Computed values

r2SCAN gives D019 MoIr₃ a formation enthalpy of -0.36 eV per atom. r2SCAN gives a random alloy of AgRh₀.₅Ga₀.₅O₂ (R3̄m) a formation enthalpy of -1.08 eV per atom. r2SCAN predicts that a random alloy of V₂.₅Mn₂.₅SiB₂ (I4/mcm) has a formation enthalpy of -0.54 eV per atom. r2SCAN+rVV10 gives a random alloy of LaCo0.25Ru0.75Si (P4/nmm) a formation enthalpy of -0.78 eV per atom. r2SCAN predicts that a random alloy of CoRhMnSn (Fm-3m) has a formation enthalpy of -0.37 eV per atom. r2SCAN predicts that cubic Laves phase YbIr₂ has a formation enthalpy of -0.73 eV per atom. r2SCAN+rVV10 gives a random alloy of InSb0.978N0.022 (F-43m) a formation enthalpy of -0.18 eV per atom. r2SCAN+rVV10 gives a random alloy of Sc2Te1.5Se1.5 (Fddd) a formation enthalpy of -1.69 eV per atom. r2SCAN predicts that IrF₄ (iridium tetrafluoride) (Fdd2) has a formation enthalpy of -1.58 eV per atom. r2SCAN predicts that AuAsO₄ (C2/c) has a formation enthalpy of -0.81 eV per atom. r2SCAN gives a random alloy of Zn0.75Cd0.25TiO3 (R-3) a formation enthalpy of -2.62 eV per atom. r2SCAN gives a random alloy of LaGa₀.₂₅Cu₀.₇₅O₃ (R3̄c) a formation enthalpy of -2.43 eV per atom. When CeC2 (I4/mmm) is measured, the formation enthalpy is -76.21 kJ/mol (298 K, direct synthesis calorimetry). r2SCAN predicts that tetragonal cerium dicarbide has a formation enthalpy of -0.31 eV per atom. r2SCAN+rVV10 gives a random alloy of Sr3Si0.5Ge0.5O (Pnma) a formation enthalpy of -1.58 eV per atom. r2SCAN predicts that Ca₄GeN₄ (P2₁/c) has a formation enthalpy of -0.99 eV per atom. r2SCAN+rVV10 gives BaSr3Ir (P21) a formation enthalpy of -0.15 eV per atom. r2SCAN predicts that a random alloy of Cu₂CdSiSe₀.₄₁₇S₃.₅₈₃ (Pmn2₁) has a formation enthalpy of -0.62 eV per atom. r2SCAN predicts that a random alloy of Nb₀.₇₆₇Ta₀.₂₃₃N (P6̄m2) has a formation enthalpy of -1.33 eV per atom. r2SCAN gives a random alloy of Mg₀.₇₅Zn₀.₂₅TiO₃ (R3̄) a formation enthalpy of -3.10 eV per atom. r2SCAN+rVV10 gives GaSnICl₄ (C2/m) a formation enthalpy of -1.14 eV per atom. r2SCAN gives MgGe₂O₅ (P1̄) a formation enthalpy of -2.12 eV per atom. r2SCAN gives a random alloy of GdLaSn₂O₇ (Fd3̄m) a formation enthalpy of -2.81 eV per atom. r2SCAN+U gives Ruddlesden–Popper Sr3V2O7 (I4/mmm) a formation enthalpy of -2.98 eV per atom. r2SCAN gives a random alloy of ScTa₀.₃₅Nb₀.₆₅O₄ (P2/c) a formation enthalpy of -3.40 eV per atom. r2SCAN predicts that a random alloy of Zr₀.₇₅Ta₂.₂₅AlC₂ (P6₃/mmc) has a formation enthalpy of -0.70 eV per atom. r2SCAN gives MgCuAs (P4/nmm) a formation enthalpy of -0.43 eV per atom. r2SCAN+U+rVV10 predicts that CaMn₃Br₈ (R3̄m) has a formation enthalpy of -1.51 eV per atom. r2SCAN+U gives a random alloy of Sr₀.₅Ca₀.₅V₄O₉ (P4/n) a formation enthalpy of -2.65 eV per atom. r2SCAN predicts that Sr2GeO4 (P21/c) has a formation enthalpy of -2.75 eV per atom. r2SCAN+rVV10 gives Pb2MgI6 (C2/m) a formation enthalpy of -0.88 eV per atom. r2SCAN gives Ti₂AlO (P6₃/mmc) a formation enthalpy of -1.60 eV per atom. r2SCAN predicts that a random alloy of Pd0.254Rh0.746 (Fm-3m) has a formation enthalpy of 0.06 eV per atom.